Q: What does r²SCAN give for Sr2ZnF6 (R-3)?
A: The computed min. direct gap is 5.97 eV.

Task: estimate the HSE result for GaVO₄ (gallium orthovanadate) (Imma).
Answer: computed min. direct gap 3.18 eV

Task: estimate the r2SCAN+U result for TiNbO₄ (I4₁md).
Answer: computed min. direct gap 0.76 eV

Q: What does r2SCAN+U give for FeSiO₄ (I4̄)?
A: The computed min. direct gap is 1.28 eV.

Task: estimate the r2SCAN+U result for MnSO₄ (manganese sulphate) (C222₁).
Answer: computed min. direct gap 4.50 eV

Q: What does HSE give for RuO(PO₄) (C2/c)?
A: The computed min. direct gap is 1.98 eV.

Q: What does HSE give for Ba₂GeH₄ (Fmm2)?
A: The computed min. direct gap is 1.21 eV and the theoretical density is 4.34 g cm⁻³.

Task: estimate the HSE result for rhombohedral indium zinc sulfide.
Answer: computed min. direct gap 1.10 eV
As measured, ZnIn2S4 (R3m) has a band gap of 2.99 eV (single crystal, 91 K, optical absorption).

Q: What does HSE give for Au₃TaSe₄ (P4̄3m)?
A: The computed min. direct gap is 1.77 eV.

Q: What does r2SCAN0 give for BaF₂ (barium difluoride) (P4/nmm)?
A: The computed min. direct gap is 9.60 eV, the theoretical density is 5.41 g cm⁻³ and the energy relative to the most stable decomposition products is 62 meV/atom.
In the lab, BaF2 (Fm-3m) shows a smallest direct gap of 11.0 eV (far-UV reflectance) and a density of 4.83 g/cm³ (293 K).

Task: estimate the r2SCAN+U result for GdAlWO₆ (P312).
Answer: computed min. direct gap 3.71 eV

Task: estimate the HSE result for RbAuCl₃ (P2₁/c).
Answer: computed min. direct gap 1.30 eV and computed band gap with SOC 1.22 eV

Task: estimate the HSE result for KNa₄BiO₅ (C2/m).
Answer: computed min. direct gap 2.53 eV

Task: estimate the r2SCAN+U result for Mo₄O₁₁ (Pc).
Answer: computed min. direct gap 0.86 eV

Task: estimate the r2SCANh result for LiMgP (P4₂/mmc).
Answer: computed min. direct gap 2.28 eV and theoretical density 1.93 g cm⁻³

Q: What does HSE give for MgCdSe₂ (Pna2₁)?
A: The computed min. direct gap is 2.59 eV.

Task: estimate the HSE result for MnFe₂SnS₆ (P3̄m1).
Answer: computed min. direct gap 0.97 eV

Task: estimate the r2SCANh result for Li₄TeO₅ (I4/m).
Answer: computed min. direct gap 4.86 eV, theoretical density 4.31 g cm⁻³ and energy relative to the most stable decomposition products 21 meV/atom

Task: estimate the HSE result for SrOsO₄(OH)₂ (P1).
Answer: computed min. direct gap 2.85 eV

Q: What does r2SCAN+U give for CaCr2O4 (P2/c)?
A: The computed min. direct gap is 3.31 eV.

Q: What does GGA-PBE give for Ba₂LaBiO₆ (C2/m)?
A: The computed min. direct gap is 1.94 eV.
Experimentally, it has an optical gap of 1.77 eV (monoclinic double perovskite, powder, diffuse reflectance).

Task: estimate the r²SCAN result for Ba₂ScPaO₆ (Fm3̄m).
Answer: computed min. direct gap 3.84 eV

Task: estimate the HSE result for NaZnAs (P-6m2).
Answer: computed min. direct gap 1.13 eV

Task: estimate the HSE result for Cu₂HgI₄ (cuprous mercuric iodide) (P4̄2m).
Answer: computed min. direct gap 1.46 eV
As measured, Cu2HgI4 (I-42m) has a band gap of 1.96 eV (film, optical measurement).